## ordered Hf₀.₂₅Ti₀.₇₅O₂ (No. 10), -0.5% biaxial strain in the (001) plane
SevenNet-0 (machine-learned potential) results
volume: 11.2 Å³ per atom

## Cu (Fm-3m)
CHGNet 0.3.0 (machine-learned potential) results
volume: 11.8 Å³ per atom
experimental value: volume = 11.81 Å³/atom (diffraction)

## ordered Ca₀.₅Sr₀.₅TiO₃ (No. 38)
MACE-MPA-0 (machine-learned potential) results
volume: 12.0 Å³ per atom

## CdBeSeTe (P3m1)
MACE-MPA-0 (machine-learned potential) results
volume: 26.1 Å³ per atom

## GeSi3C6 (Cm), +1% biaxial strain in the (001) plane
MACE-MPA-0 (machine-learned potential) results
remark: doubtful: this method may have relaxed the cell to another structure than the given one
volume: 10.4 Å³ per atom

## Ga₆NP₃Sb₂ (No. 156)
DFT-PBE results
volume: 22.2 Å³ per atom

## NbCrSi (No. 189), +0.8% uniaxial strain along [11-20]
DFT-PBEsol results
volume: 13.7 Å³ per atom

## TiS (P-6m2)
DFT-r2SCAN results
volume: 14.9 Å³ per atom
experimental value: TiS (R-3m): volume = 14.86 Å³/atom (diffraction)

## ordered Zr₀.₅Ti₀.₅N (No. 166), -3.6% biaxial strain in the (0001) plane
DFT-PBE results
volume: 10.4 Å³ per atom

## cubic GaSb
DFT-PBEsol results
volume: 28.6 Å³ per atom

## Na3As (Fm-3m)
DFT-PBEsol results
volume: 22.3 Å³ per atom
experimental value: Na3As (P63/mmc): volume = 25.17 Å³/atom (diffraction)

## ordered Ge₀.₅Sn₀.₅S₁.₅Se₀.₅ (No. 156)
PET-MAD-S 1.6+D3(BJ) (machine-learned potential) results
volume: 22.0 Å³ per atom

## CaZnO₂ (No. 187)
DFT-PBE results
volume: 14.4 Å³ per atom

## wurtzite GaN, +1.5% uniaxial strain along [11-20]
vdW-DF-cx results
volume: 11.8 Å³ per atom
experimental value: unstrained GaN (P63mc): volume = 11.52 Å³/atom (diffraction)

## ordered IrAuGa₁.₅Al₁.₅ (No. 6)
PET-MAD-S 1.6 (machine-learned potential) results
volume: 16.5 Å³ per atom

## ZnSiN₂ (No. 160), +1.2% biaxial strain in the (0001) plane
DFT-PBEsol results
volume: 10.6 Å³ per atom